DFT-r2SCAN predicts that Ga2In2NSb3 (P3m1, trigonal) (+2.4% shear deformation between [11-20] and [0001]) (remark: without LO-TO splitting) has a highest zone-center phonon of 508 cm-1.
DFT-PBEsol gives AuLa2LiO2Se2 (P-4m2, tetragonal) (remark: without LO-TO splitting) a highest zone-center phonon of 433 cm-1.
DFT-PBEsol gives Sn2Ba (Imma, orthorhombic) (remark: without LO-TO splitting) a highest zone-center phonon of 132 cm-1.
DFT-HSE06 gives AuNi2Y3 (P4/mmm, tetragonal) (remark: without LO-TO splitting) a highest zone-center phonon of 183 cm-1.
SevenNet-0 (machine-learned potential) gives InMgBa4 (P4/mmm, tetragonal) (remark: without LO-TO splitting) a highest zone-center phonon of 150 cm-1.
HSE12 predicts that CoMn (Pm-3m) (remark: doubtful; without LO-TO splitting) has a highest zone-center phonon of 243 cm-1.
rVV10 predicts that copper(I) dicyanamide (CuC2N3) (Cmcm, orthorhombic) ((001) in-plane biaxial strain of +1%) (remark: without LO-TO splitting) has a highest zone-center phonon of 2322 cm-1. In the lab, unstrained CuC2N3 (Cmcm) shows a highest zone-centre phonon of 2294 cm⁻¹ (powder, Raman and infrared spectroscopy).
DFT-HSE06 gives HgPdZr4 (P4/mmm, tetragonal) (remark: without LO-TO splitting) a highest zone-center phonon of 222 cm-1.
PET-OMAD-S (machine-learned potential) predicts that Mg2Ti2Zr (I4/mmm) (remark: doubtful: it relaxed to a cell whose proportions differ from the given one's by over 8%; without LO-TO splitting) has a highest zone-center phonon of 249 cm-1.
DFT-r2SCAN gives FeV3 (Pm-3n, cubic) (remark: without LO-TO splitting) a highest zone-center phonon of 369 cm-1.
DFT-r2SCAN predicts that NiCdOS (P4/nmm, tetragonal) (remark: without LO-TO splitting) has a highest zone-center phonon of 575 cm-1.
PET-MAD-S 1.6 (machine-learned potential) gives SnCuNi2 (I4/mmm, tetragonal) ((001) in-plane biaxial strain of +1%) (remark: without LO-TO splitting) a highest zone-center phonon of 238 cm-1.
PET-OMAD-S (machine-learned potential) gives LiIrTe2 (P-3m1) (+2.25% shear strain between [11-20] and [1-100]) (remark: without LO-TO splitting) a highest zone-center phonon of 331 cm-1.
DFT-HSE06 predicts that LaAuMn2 (R3m) (remark: not the ground state; without LO-TO splitting) has a highest zone-center phonon of 197 cm-1.
DFT-r2SCAN predicts that Zn2LaMg2 (I4/mmm, tetragonal) ((110) in-plane biaxial strain of -2%) (remark: without LO-TO splitting) has a highest zone-center phonon of 286 cm-1.
DFT-r2SCAN predicts that VTaTi2Ge2 (P-4m2, tetragonal) (remark: without LO-TO splitting) has a highest zone-center phonon of 317 cm-1.